Simulation summary

cobalt diiodide (space group C2/m)
functional: rVV10
remark: doubtful: the cell's symmetry or starting geometry may have kept it from a lower structure
volume per atom: 29 Å³ per atom

CSi5N8 (space group I-4)
functional: PET-OMat-S+D3(BJ) (machine-learned potential)
C44: 226.8 GPa
VRH Poisson's ratio: 0.234
hardness (Vickers, empirical estimate): 26.71 GPa
longitudinal sound velocity vl (polycrystalline): 12.03 km s⁻¹
polycrystalline transverse sound velocity: 7.086 km s⁻¹
Debye temperature from elastic constants: 1128 K

β-cupric pyrophosphate, biaxially strained by -0.5% in the (100) plane
functional: CHGNet 0.3.0 (machine-learned potential)
remark: not the ground state
volume per atom: 11 Å³ per atom
experimental value: unstrained Cu2P2O7 (C2/m): volume = 10.91 Å³/atom (diffraction)

LiBaTiH6 (space group F-43m)
functional: GGA-PBE
net magnetic moment μ: 0.1 μ_B/atom

ordered Cd0.5Zn0.5Te (space group R3m), +2% biaxial strain in (0001), no Poisson relaxation
functional: PBE+rVV10L
effective mass of electrons: 0.05 m_e

RuCo6 (space group Cmcm)
functional: PET-OMat-S (machine-learned potential)
remark: without LO-TO splitting
highest phonon wavenumber at q = 0 (without LO–TO splitting): 320 cm^-1

Ti4Al3Ru (space group Im-3m)
functional: PET-OMat-S (machine-learned potential)
lowest optical-branch frequency at the BZ center (negative for an imaginary mode): -101.6 cm^-1

RuBiFe2O6 (space group R3), at 3 GPa
functional: HSE
calculated electronic band gap: 0.0 eV

wurtzite CdS (space group P63mc)
functional: GGA-PBE
effective mass of electrons: 0.12 m_e
experimental value: electron mass = 0.2 m_e (300 K)

Hf3Nb2N5 (space group R-3m)
functional: PET-OMat-S (machine-learned potential)
heat of formation: -1.5 eV per atom

zirconium(IV) sulfide (space group P21/c)
functional: GGA-PBEsol
harmonic mean of the directional hole effective masses: 0.430 m_e

PbSi5Ge6 (space group P3m1)
functional: GGA-PBEsol
volume per atom: 23 Å³ per atom

NiCuAl2 (space group P4mm)
functional: r²SCAN
DOS near EF (about ±0.2 eV): 0.303 states/eV per atom
average Fermi velocity: 6.917 10⁵ m/s

zirconium germanate (space group I-4m2)
functional: LDA
heat of formation: -2.8 eV per atom

CuZn (space group R-3m)
functional: LDA
calculated electronic band gap: 0.0 eV
experimental value: CuZn (Pm-3m): band gap = 0 eV (metallic, no gap)

AlGa3O6 (space group Pm)
functional: LAK
calculated minimum direct band gap: 3.297 eV
experimental value: Al0.5Ga1.5O3 (alloy, monoclinic beta, C2/m): band gap = 5.15 eV (film, XPS energy loss onset)

PdNiGe2 (space group P21/m)
functional: vdW-DF-cx
heat of formation: -0.3 eV per atom

BaSrTiSnO6 (space group Pmmm)
functional: rigid-ion Morse (force field)
volume per atom: 13 Å³ per atom

Cu2Ta2P3Cl3 (space group Amm2)
functional: PET-OMat-S (machine-learned potential)
volume per atom: 18 Å³ per atom

Mg4Se3Te (space group Cm), +3% biaxial strain in the (001) plane
functional: HSEsol
calculated electronic band gap: 2.8 eV

Cu3Ag3Sn2 (space group R3m)
functional: GGA-PBE
volume per atom: 17 Å³ per atom

ordered In0.875Ga0.125P0.75As0.25 (space group Pm)
functional: GGA-PBE
volume per atom: 27 Å³ per atom

CdI2-type MgI2 (space group P-3m1), +3.38% shear strain between [1-100] and [11-20]
functional: GW (G₀W₀@LDA)
calculated electronic band gap: 5.0 eV

lithium orthothiophosphate (space group I-42m), uniaxial strain ε = +2% along [110]
functional: r²SCAN
strain energy per atom: 0.734 meV per atom
tension-positive uniaxial stress: 0.590 GPa